Simulation summary

SCAN predicts that the (010) facet of GeSi (Imm2) (H-terminated 12.9 Å slab) has a calculated minimum vertical band gap of 0.904 eV.

HSE06 gives a 2D sheet of B3NP2 (Cmcm) (2L) a calculated minimum vertical band gap of 0.860 eV.

PW91 predicts that zircon-type BNbO4 has a calculated minimum vertical band gap of 2.625 eV.

HSE06@PBE gives gamma-NOTa a calculated minimum vertical band gap of 3.749 eV. When it is measured, the smallest direct gap is 2.59 eV (powder, optical).